Calculated properties

We ran r2SCAN on C2 Ge1 Sb2 Ta4 (space group P-6m2, no. 187) and found that its volume is 17.8 Å³ per atom.
When Cd1 Hg1 S1 Te1 (space group R3m, no. 160) is calculated with HSE06+D3, the volume is 28.9 Å³ per atom.
When HfRu2In2 (space group I4/mmm) is calculated with r2SCAN, the volume is 17.7 Å³ per atom.
We ran r2SCAN on B2 Ni9 Si1 (space group Pnma, no. 62) and found that its volume is 9.8 Å³ per atom.
When Au2 Ga6 Ti3 Zn1 (space group P4/mmm, no. 123) is calculated with r2SCAN+rVV10, the volume is 15.4 Å³ per atom.
As measured, SrGa2O4 (P21/c) has a volume of 14.42 Å³/atom (diffraction). When SrGa2O4 (space group P21/c) is calculated with HSE06, the volume is 14.5 Å³ per atom.
When Li3LaN2 (space group Ia-3) is calculated with PBE0, the volume is 13.1 Å³ per atom.
We ran r2SCAN+rVV10 on Ca11 Cd1 F12 O12 W2 (space group P1, no. 1) and found that its volume is 13.4 Å³ per atom.
Experiment gives Bi2O3 (P-421c) a volume of 16.91 Å³/atom (diffraction). We ran r2SCAN on Bi2O3 (space group Fd-3m) and found that its volume is 18.1 Å³ per atom.
In experiments on V2O3 (R-3c), the volume is 9.91 Å³/atom (diffraction). We ran SCAN on rhombohedral V2O3 and found that its volume is 10.0 Å³ per atom.
We ran r2SCAN on Ni2 Sn1 Te2 (space group P6_3/mmc, no. 194) and found that its volume is 21.4 Å³ per atom.
When In1 Li1 Mg2 Te4 (space group Pmn2_1, no. 31) is calculated with r2SCAN+rVV10, the volume is 33.2 Å³ per atom.
We ran rev-vdW-DF2 on BaSn2As2 (space group R-3m) and found that its volume is 29.8 Å³ per atom.
When Al4 Se11 Si2 Te3 Tl8 (space group P1, no. 1) is calculated with r2SCAN+rVV10, the volume is 28.0 Å³ per atom.
We ran r2SCAN+rVV10 on Ce1 O4 Th1 (space group P-3m1, no. 164) and found that its volume is 13.8 Å³ per atom.
We ran r2SCAN on Ti3GeN2 (space group P63/mmc) and found that its volume is 11.6 Å³ per atom.
When La4Ni3IrAl4 (space group Pm) is calculated with r2SCAN+rVV10, the volume is 20.0 Å³ per atom.
We ran r2SCAN+rVV10 on Bi11 Ni8 Sc11 (space group C2, no. 5) and found that its volume is 21.3 Å³ per atom.
When B6 Sn1 (space group P-3m1, no. 164) is calculated with r2SCAN, the volume is 11.3 Å³ per atom.
We ran r2SCAN on Li1 Pt2 Zn1 (space group Fm-3m, no. 225) and found that its volume is 13.3 Å³ per atom.
When CsB2C4N (space group Amm2) is calculated with r2SCAN+rVV10, the volume is 14.6 Å³ per atom.
We ran r2SCAN+U on Al3 B1 Be1 Ni1 O8 (space group Pmc2_1, no. 26) and found that its volume is 8.3 Å³ per atom.
When La2(CN2)3 (space group R-3c) is calculated with r2SCAN, the volume is 19.4 Å³ per atom.
We ran r2SCAN on Al1 Pt5 Y1 (space group P4/mmm, no. 123) and found that its volume is 16.8 Å³ per atom.
When Cd3 Mg1 S4 (space group Pmn2_1, no. 31) is calculated with r2SCAN+rVV10, the volume is 24.3 Å³ per atom.
We ran r2SCAN on KLa4Pd15 (space group P4/mmm) and found that its volume is 18.5 Å³ per atom.
Experimentally, Pd1 S2 (Pbca) has a volume of 18.99 Å³/atom (diffraction). We ran r2SCAN+rVV10 on Pd1 S2 (space group P2_1/c, no. 14) and found that its volume is 19.1 Å³ per atom.
We ran r2SCAN on Ruddlesden-Popper Ba2RuO4 and found that its volume is 15.3 Å³ per atom.
We ran r2SCAN on Ga2 Li1 Mg2 Na1 O10 Zn4 (space group P2_1, no. 4) and found that its volume is 11.8 Å³ per atom.
When Bi6MoO12 (space group R-3) is calculated with r2SCAN, the volume is 15.4 Å³ per atom.
We ran r2SCAN on B2 Mg1 O5 Sr1 (space group P2_1/c, no. 14) and found that its volume is 11.2 Å³ per atom.
We ran r2SCAN on CuAl3 (space group P4/mmm) and found that its volume is 14.6 Å³ per atom.